{"compound": "thorutite (thorium titanate)", "method": "DFT (PBEsol)", "cell volume per atom [Å^3/atom]": 12.7, "lab value": "volume 12.84 Å³/atom (diffraction)"}
{"compound": "alpha-VIr", "method": "DFT (PBE)", "cell volume per atom [Å^3/atom]": 13.8, "lab value": "volume 13.67 Å³/atom (diffraction)"}
{"compound": "Cs5Zr2I2F11", "space_group": "I4/mmm", "method": "r2SCAN meta-GGA", "cell volume per atom [Å^3/atom]": 28.7}
{"compound": "Mn3Co5Al2", "space_group": "I4/m", "method": "r2SCAN meta-GGA", "cell volume per atom [Å^3/atom]": 11.3}
{"compound": "CrN2 (chromium dinitride)", "space_group": "Fd-3m", "system": "treated as non-magnetic", "method": "r2SCAN meta-GGA", "cell volume per atom [Å^3/atom]": 20.5}
{"compound": "RuAl2", "space_group": "Fddd", "method": "DFT (PBE)", "cell volume per atom [Å^3/atom]": 14.1}
{"compound": "TiOF2 (titanium oxyfluoride)", "space_group": "P6mm", "method": "r2SCAN+U", "cell volume per atom [Å^3/atom]": 15.5}
{"compound": "La13Sm3Mg4Cu4", "space_group": "R3m", "method": "r2SCAN meta-GGA", "cell volume per atom [Å^3/atom]": 30.9}
{"compound": "HfMnAs", "space_group": "P4/nmm", "method": "r2SCAN meta-GGA", "cell volume per atom [Å^3/atom]": 15.8}
{"compound": "C15 KBi2", "method": "r2SCAN meta-GGA", "cell volume per atom [Å^3/atom]": 36.0}
{"compound": "Gd3SbO7", "space_group": "Cmcm", "method": "r2SCAN meta-GGA", "cell volume per atom [Å^3/atom]": 13.7}
{"compound": "PbPtBr6", "space_group": "R-3", "method": "r2SCAN+rVV10", "cell volume per atom [Å^3/atom]": 30.6}
{"compound": "LaThBi", "space_group": "I4/mmm", "method": "r2SCAN+rVV10", "cell volume per atom [Å^3/atom]": 33.0}
{"compound": "SrLaTiO4", "space_group": "Cmcm", "method": "r2SCAN meta-GGA", "cell volume per atom [Å^3/atom]": 13.8}
{"compound": "Y5Hf2C2N5", "space_group": "R-3m", "system": "no spin", "method": "r2SCAN meta-GGA", "cell volume per atom [Å^3/atom]": 14.1}
{"compound": "RhP3H6", "space_group": "R-3c", "method": "r2SCAN meta-GGA", "cell volume per atom [Å^3/atom]": 9.9}
{"compound": "ThAu2", "space_group": "P6/mmm", "method": "r2SCAN meta-GGA", "cell volume per atom [Å^3/atom]": 22.7, "lab value": "volume 22.06 Å³/atom (diffraction)"}
{"compound": "LaAgOSe", "space_group": "R-3m", "method": "r2SCAN meta-GGA", "cell volume per atom [Å^3/atom]": 20.8}
{"compound": "EuSn", "space_group": "Cmcm", "method": "r2SCAN meta-GGA", "cell volume per atom [Å^3/atom]": 32.2}
{"compound": "MnNi3Be2", "space_group": "P4/mmm", "method": "r2SCAN meta-GGA", "cell volume per atom [Å^3/atom]": 9.7}
{"compound": "Ag2Be3S4", "space_group": "P-4m2", "method": "DFT (PBE)", "cell volume per atom [Å^3/atom]": 15.6}
{"compound": "(AsHCl2)(PHCl2)", "space_group": "P1", "method": "r2SCAN+D4", "cell volume per atom [Å^3/atom]": 24.0}
{"compound": "LiCa7", "space_group": "Im-3m", "method": "r2SCAN meta-GGA", "cell volume per atom [Å^3/atom]": 41.2}
{"compound": "LaCrOTe", "space_group": "P4/nmm", "method": "r2SCAN meta-GGA", "cell volume per atom [Å^3/atom]": 21.5}